{"formula": "barium silicide", "sg": "P6/mmm", "xc": "PBE", "remark": "doubtful: it includes the strain energy of another functional's geometry", "formation energy [eV per atom]": -0.32, "experimental value": "BaSi2 (Pnma): formation enthalpy = -140 kJ/mol (powder, Knudsen effusion vapour pressures)"}
{"formula": "HfTiN2", "sg": "Pmmn", "case": "(001) surface, 18.7 Å film", "xc": "PBE", "electronic DOS in a window of about ±0.2 eV centered on the Fermi energy [states/eV per atom]": 0.470}
{"formula": "MoTi", "case": "thin film exposing the (010) face, thickness ≈ 9 Å, indexed as {110} in the underlying cubic cell, Cu substituted for the outermost Ti", "xc": "LDA", "electronic DOS in a window of about ±0.2 eV centered on the Fermi energy [states/eV per atom]": 1.093}
{"formula": "platinum disulphide", "sg": "P-3m1", "case": "two-dimensional (2D) nanosheet, 2-layer stack", "xc": "r2SCAN", "me* [m_e]": 0.38}
{"formula": "GaInS2", "case": "two-dimensional (2D) nanosheet", "xc": "PBEsol", "electron affinity [eV]": 4.30}
{"formula": "AlSc3N4", "sg": "P2/c", "xc": "LDA", "remark": "doubtful: it includes the strain energy of another functional's geometry", "formation energy [eV per atom]": -2.13}
{"formula": "NbTiC2", "sg": "R-3m", "xc": "PBEsol", "calculated energy gap [eV]": 0.00}
{"formula": "TaNbN2", "sg": "P-3m1", "case": "neutral N vacancy (next to 3 Nb and 3 Ta), 32-atom cell, from the pure elements", "xc": "PET-OMat-S (machine-learned potential)", "ΔEf [eV]": 2.08}
{"formula": "AlInO3", "sg": "C2/m", "case": "(1 0 0)-oriented surface, 6.4 Å slab", "xc": "LDA", "E_vac − E_VBM [eV]": 7.07}
{"formula": "GeSi3C3Sn", "sg": "P3m1", "case": "Sb substituting for Si (next to 3 C), 1 in 12", "xc": "PET-OMAD-S (machine-learned potential)", "ΔE_sub [eV]": 2.04}
{"formula": "chalcopyrite GaInP2", "case": "(1 1 0)-oriented surface, 4.0 Å slab", "xc": "HSE06@PBE", "electron affinity [eV]": 3.42}
{"formula": "NbMo2TiS8", "sg": "P3m1", "case": "Sb-on-Mo substitution (Sb_{Mo}) (site 2 of 2), site fraction 1/6", "xc": "vdW-DF-cx", "remark": "doubtful: it includes the strain energy of another functional's geometry", "ΔE_sub [eV]": 4.89}
{"formula": "tungsten(IV) selenide", "case": "two-dimensional (2D) nanosheet", "xc": "r2SCAN", "calculated energy gap [eV]": 1.64}
{"formula": "zinc-blende SiGe", "sg": "F-43m", "case": "(110) surface, 11.8 Å film, hydrogen-capped", "xc": "r2SCAN", "surface energy γ relative to the bulk crystal and gas-phase H2 [J/m^2]": 0.231}
{"formula": "Zn2MgO3", "sg": "C2/m", "case": "(1 0 0)-oriented surface, 4.5 Å slab", "xc": "LDA", "work function [eV]": 4.58}
{"formula": "AlCrTaC", "sg": "P-3m1", "xc": "r2SCAN", "remark": "doubtful: the average over energy may be far from the value at the Fermi level itself, and can even change the other way", "electronic DOS in a window of about ±0.4 eV centered on the Fermi energy [states/eV per atom]": 0.499}
{"formula": "L11 CuNi", "sg": "R-3m", "case": "(11-20)-oriented surface, 6.3 Å slab", "xc": "PBE", "average nearest-neighbor distance ⟨dNN⟩ [Å]": 2.432, "film thickness measured between the outermost atomic centers [Å]": 5.011, "closest atom–atom distance [Å]": 2.371}
{"formula": "GeSi3", "sg": "Amm2", "case": "Sb substituting for Ge, under +0.75% of biaxial strain in the (11-20) plane, 1 in 8", "xc": "GFN1-xTB (tight binding)", "calculated HOMO-LUMO energy gap ΔEHL [eV]": 0.000}
{"formula": "BiCoMnSb3", "sg": "Pm", "xc": "PBE", "remark": "doubtful: the cell and its end members may not have kept one structure", "ΔH_mix relative to MnCoSb4 (P2/m) and MnCoBi4 (P2/m) [meV per atom]": 5.296}
{"formula": "Mg3ICl5", "sg": "P31m", "xc": "r2SCAN", "remark": "doubtful", "hole effective mass (harmonic mean over directions) [m_e]": 2.181}
{"formula": "Au", "sg": "Im-3m", "case": "(111) surface, 7.5 Å film", "xc": "PBE", "work function [eV]": 4.99, "experimental value": "Au (Fm-3m): work function = 5.3 eV (single crystal, (111) face)"}
{"formula": "1T-tantalum(IV) selenide", "case": "two-dimensional (2D) nanosheet, 3-layer stack", "xc": "LDA (VWN)", "electronic DOS in a window of about ±0.2 eV centered on the Fermi energy [states/eV per atom]": 0.512}
{"formula": "BiIn2", "sg": "P63/mmc", "xc": "PET-OMat-S (machine-learned potential)", "formation energy [eV per atom]": -0.02}
{"formula": "SnSi5GeC5", "sg": "Cm", "xc": "PBE", "ΔH_mix relative to SnSi5Ge6 (Cm) and SnSi5C6 (Cm) [meV per atom]": 246.3}
{"formula": "vanadium(IV) oxide", "case": "thin film exposing the (100) face, approximately 11 Å thick", "xc": "PBEsol", "work function [eV]": 5.79}
{"formula": "GeSiO4", "sg": "Cmmm", "xc": "SCAN", "remark": "doubtful: it includes the strain energy of another functional's geometry", "formation energy [eV per atom]": -2.39}
{"formula": "Cd2SSe", "sg": "P4/mmm", "case": "(1 1 0)-oriented surface, 5.5 Å slab", "xc": "LDA", "calculated energy gap [eV]": 0.56}
{"formula": "BaS2", "sg": "C2/c", "case": "As substituting for S, 6.25% As", "xc": "PBEsol", "remark": "doubtful", "total magnetic moment per cell [μ_B]": 1}
{"formula": "palladium diselenide", "sg": "Pbca", "case": "neutral missing Se atom (v_{Se}), supercell of 24 atoms", "xc": "r2SCAN+rVV10", "average displacement of first-nearest-neighbor atoms away from the defect site [Å]": 0.000, "maximum host-atom displacement [Å]": 0.140}
{"formula": "H2CuSO5", "sg": "P-1", "case": "sheet, 2 layers", "xc": "PBE+D3(BJ)", "remark": "doubtful", "work function [eV]": 6.59}
{"formula": "Ge5Si", "sg": "Imm2", "case": "(0 1 0)-oriented surface, H-terminated 18.2 Å slab", "xc": "WC", "remark": "doubtful: it includes the strain energy of another functional's geometry", "surface energy γ relative to the bulk crystal and gas-phase H2 [J/m^2]": 0.258}
{"formula": "AlGaIn2P4", "sg": "Cm", "case": "(0 1 0)-oriented surface, 6.0 Å slab", "xc": "PBEsol", "average nearest-neighbor distance ⟨dNN⟩ [Å]": 2.382, "film thickness measured between the outermost atomic centers [Å]": 4.561, "closest atom–atom distance [Å]": 2.304}